First-principles data

r²SCAN gives K₂ZnSiO₄ (space group #7) a mean atomic volume of 14.6 Å3/atom.

PBE gives BaB₄O₇ (space group #5) a mean atomic volume of 9.1 Å3/atom.

r2SCAN+U gives Li3MnCr2O6 (space group P-1) a mean atomic volume of 8.9 Å3/atom.

r²SCAN gives Cu(OH)F (space group #19) a mean atomic volume of 8.6 Å3/atom. In experiments on Cu(OH)F (P21/c), the volume is 9.87 Å³/atom (diffraction).

r²SCAN predicts that CsCu₄Se₄ (space group #87) has a mean atomic volume of 22.4 Å3/atom.

r²SCAN predicts that KInGe2O6 (space group C2/c) has a mean atomic volume of 13.4 Å3/atom.

r²SCAN gives YThN₂ (space group #141) a mean atomic volume of 16.1 Å3/atom.

r²SCAN gives BaFeAsH (space group #129) a mean atomic volume of 20.6 Å3/atom.

r²SCAN gives Lu₂Ni₂Al (space group #71) a mean atomic volume of 17.5 Å3/atom.

r2SCAN+rVV10 predicts that LiCaBi (space group F-43m) has a mean atomic volume of 31.0 Å3/atom.

r²SCAN predicts that KAg₂BaO₄ (space group #123) has a mean atomic volume of 16.0 Å3/atom.

r2SCAN+U gives LuFe₄Hf₃O₁₂ (space group #7) a mean atomic volume of 11.3 Å3/atom.

r2SCAN+rVV10 gives ThAsN (space group #139) (without spin polarization) a mean atomic volume of 20.9 Å3/atom.

r²SCAN predicts that CdFeS₂ (space group #122) has a mean atomic volume of 22.1 Å3/atom.

r2SCAN+rVV10 predicts that zincblende CoO has a mean atomic volume of 11.3 Å3/atom. Experimentally, CoO (Fm-3m) has a volume of 9.71 Å³/atom (diffraction).

PBE gives beta-PtO₂ (space group #58) a mean atomic volume of 11.1 Å3/atom.

r²SCAN predicts that Co₃FeSe₈ (space group #148) has a mean atomic volume of 16.8 Å3/atom.

r2SCAN+rVV10 gives MnBr₃ (space group #167) a mean atomic volume of 25.5 Å3/atom.

r2SCAN+rVV10 predicts that KYCdO3 (space group Cmcm) has a mean atomic volume of 18.2 Å3/atom.

r2SCANh gives BaMgSn (space group P4/nmm) a mean atomic volume of 33.2 Å3/atom.

PBE gives V₅C₄P (space group #194) (without spin polarization) a mean atomic volume of 9.8 Å3/atom.

r2SCAN+rVV10 predicts that Gd(OH)₂Cl (space group #99) has a mean atomic volume of 14.5 Å3/atom. Experimentally, Gd(OH)2Cl (P21/m) has a volume of 12.00 Å³/atom (141 K, diffraction).

r2SCAN+rVV10 gives TiRuP (space group #189) a mean atomic volume of 13.6 Å3/atom.

r2SCAN+rVV10 predicts that Li₄MnGaAs₃ (space group #59) has a mean atomic volume of 17.7 Å3/atom.